monoclinic Ga2Al4P3As3 (Cm), Si_P (site 3 of 3), 1 in 6 by DD-r2SCANH => calculated max. energy gap near EF 1.678 eV, calculated energy separation between the highest filled and lowest empty states 0.000 eV
rhombohedral InAl2BP4 (R3m), Sn_Al (site 1 of 2), 1 in 8 by vdW-DF-cx => calculated max. energy gap near EF 0.384 eV, calculated energy separation between the highest filled and lowest empty states 0.000 eV
chalcopyrite AgAlSe2 (I-42d), In_Al, 1 in 10 by PBEsol => calculated max. energy gap near EF 0.921 eV, calculated energy separation between the highest filled and lowest empty states 0.921 eV [observed: undoped AgAlSe2 (I-42d): band gap = 2.55 eV]
Mg2Si (Fm-3m), Re substituting for Mg, 1 in 32 by TASK => calculated max. energy gap near EF 0.478 eV, calculated energy separation between the highest filled and lowest empty states 0.000 eV [observed: undoped Mg2Si (antifluorite, Fm-3m): band gap = 0.77 eV (0 K)]
monoclinic CaGe2O5, Zn_Ge (6-fold site), 1 in 8 by PBEsol => calculated max. energy gap near EF 2.680 eV, calculated energy separation between the highest filled and lowest empty states 0.000 eV
triclinic ordered Ga0.75Al0.25P (P-1), neutral P_i, 32-atom cell by B3PW91 (remark: doubtful) => calculated max. energy gap near EF 0.510 eV, calculated energy separation between the highest filled and lowest empty states 0.510 eV
monoclinic ordered Cs0.4Li0.6I (C2/m), Te_I (3-fold site), 20% Te by WC => calculated max. energy gap near EF 2.689 eV, calculated energy separation between the highest filled and lowest empty states 0.335 eV
scheelite-type ScVO4 (I4_1/a), Re_V, 1 in 8 by PBEsol (remark: doubtful: the moment doesn't fit the electron count, so bands are partly filled on this k-mesh) => calculated max. energy gap near EF 1.928 eV, calculated energy separation between the highest filled and lowest empty states 0.000 eV [observed: undoped ScVO4 (I41/amd): optical gap = 3.49 eV (77 K, lowest band of the luminescence excitation spectrum)]
M-type LuTaO4, Re_Lu, 12.5% Re by B1WC => calculated max. energy gap near EF 2.251 eV, calculated energy separation between the highest filled and lowest empty states 1.554 eV, total spin magnetic moment of the cell 2 μ_B, largest local spin magnetic moment μ_spin 1.747 μ_B
WSTe, neutral V_S in a sheet, 36-atom cell by MS0 => calculated max. energy gap near EF 1.031 eV, calculated energy separation between the highest filled and lowest empty states 1.031 eV
monoclinic Sc4InAlN6 (P2/m), neutral O_i, 24-atom cell by DD-r2SCANH => calculated max. energy gap near EF 2.110 eV, calculated energy separation between the highest filled and lowest empty states 2.110 eV
monoclinic Cd5HgS3Se3 (Cm), neutral V_Se (site 3 of 3), 36-atom cell by CAM-B3LYP (remark: doubtful: the k-points may have missed a band edge, or a crossing of bands) => calculated max. energy gap near EF 4.656 eV, calculated energy separation between the highest filled and lowest empty states 4.656 eV
cubic CuInAl4O8 (F-43m), neutral Al_In, 56-atom cell by r2SCAN => calculated max. energy gap near EF 1.142 eV, calculated energy separation between the highest filled and lowest empty states 0.262 eV
NiCr2TiO6 (R3) by HSE06 => calculated max. energy gap near EF 3.880 eV, calculated energy separation between the highest filled and lowest empty states 3.880 eV, largest local spin magnetic moment μ_spin 2.627 μ_B
Li5GaS4 (P21/m), I substituting for S (site 1 of 3), 1 in 16 by HSE06 => calculated max. energy gap near EF 2.322 eV, calculated energy separation between the highest filled and lowest empty states 1.066 eV, total spin magnetic moment of the cell 1 μ_B, largest local spin magnetic moment μ_spin 0.249 μ_B
orthorhombic MgCu2SiS4 (Pmn2_1), Pd_Cu, 1 in 8 by HSE06 => calculated max. energy gap near EF 1.479 eV, calculated energy separation between the highest filled and lowest empty states 1.414 eV, total spin magnetic moment of the cell 1 μ_B, largest local spin magnetic moment μ_spin 0.572 μ_B [observed: undoped MgCu2SiS4 (orthorhombic, Pmn21): band gap = 3.2 eV]
rhombohedral ordered Mg0.2Hg0.4Zn0.4Te (R3m), Ga_Hg (site 1 of 2), 1 in 8 by HSE06 => calculated max. energy gap near EF 0.740 eV, calculated energy separation between the highest filled and lowest empty states 0.000 eV
monoclinic ordered Mg0.375Zn0.625Se0.5Te0.5 (Pm), neutral V_Te (site 1 of 4), 32-atom cell by DD-RSH-CAM => calculated max. energy gap near EF 2.240 eV, calculated energy separation between the highest filled and lowest empty states 2.240 eV
rhombohedral Bi3InO6 (R-3), As_O (4-fold site), 1 in 24 by GW (G0W0@r2SCAN) (remark: doubtful) => calculated max. energy gap near EF 1.255 eV
orthorhombic Al5Sb3Se3 (Pmm2), Ga_Al (next to 3 Sb and 1 Se), 1 in 20 by MGGAC => calculated max. energy gap near EF 1.801 eV, calculated energy separation between the highest filled and lowest empty states 1.801 eV
orthorhombic Co2TiO4 (Imma), Zr_Ti, 1 in 4 by HSE12s (remark: not the ground state) => calculated max. energy gap near EF 3.107 eV, calculated energy separation between the highest filled and lowest empty states 3.107 eV, total spin magnetic moment of the cell 24 μ_B, largest local spin magnetic moment μ_spin 2.750 μ_B
rhombohedral K3AuSe2 (R-3c) by LDA => calculated max. energy gap near EF 1.891 eV, calculated energy separation between the highest filled and lowest empty states 1.891 eV
AgZn2InS4 (I-42m), Hg substituting for Zn, 1 in 10 by evGW0@PBEsol => calculated max. energy gap near EF 1.680 eV, calculated energy separation between the highest filled and lowest empty states 1.680 eV [observed: undoped Ag0.5In0.5ZnS2 (alloy): optical gap = 1.95 eV (solid solution of ZnS and AgInS2)]
orthorhombic InGa5P4As2 (C222), Zn_Ga (site 1 of 3), 1 in 10 by LDA => calculated max. energy gap near EF 0.740 eV, calculated energy separation between the highest filled and lowest empty states 0.000 eV
orthorhombic ordered Cd0.5Zn0.5S0.75Se0.25 (Amm2) by HSE06 => calculated max. energy gap near EF 2.063 eV, calculated energy separation between the highest filled and lowest empty states 2.063 eV
Cs2PdH2 (Pnnm), neutral Cs vacancy, 30-atom cell by HSE06 => calculated max. energy gap near EF 2.566 eV, calculated energy separation between the highest filled and lowest empty states 0.000 eV
orthorhombic Ga2Al5P7 (Imm2), neutral Al_i, 28-atom cell by r2SCAN => calculated max. energy gap near EF 1.005 eV, calculated energy separation between the highest filled and lowest empty states 0.000 eV
rhombohedral MgPbF6 (R-3), In_Pb, 1 in 4 by HSE06 (remark: doubtful: the run may have ended in a false, metastable or unconverged electronic or spin state) => calculated max. energy gap near EF 4.842 eV, calculated energy separation between the highest filled and lowest empty states 0.000 eV, largest local spin magnetic moment μ_spin 0.148 μ_B
β-HgS (F-43m), Pb substituting for Hg, 6.25% Pb by M06-2X => calculated max. energy gap near EF 2.849 eV, calculated energy separation between the highest filled and lowest empty states 2.849 eV [observed: HgS (F-43m): optical gap = 0.54 eV (film, absorption edge from transmission and reflection)]
monoclinic CaSeO3 (P2_1/c), P_O (site 2 of 3), 1 in 24 by HSE06 => calculated max. energy gap near EF 2.219 eV, calculated energy separation between the highest filled and lowest empty states 2.177 eV, total spin magnetic moment of the cell 1 μ_B, largest local spin magnetic moment μ_spin 0.405 μ_B
trigonal Mg2SiO4 (P-3m1) by MN15 => calculated max. energy gap near EF 8.489 eV, calculated energy separation between the highest filled and lowest empty states 8.489 eV [observed: Mg2SiO4 (forsterite, Pnma): optical gap = 7.5 eV (single crystal, onset of absorption, possibly excitonic, band gap may be higher, optical transmission)]
monoclinic TeS2 (C2), Se_S, 1 in 16 by DSH => calculated max. energy gap near EF 1.913 eV, calculated energy separation between the highest filled and lowest empty states 1.913 eV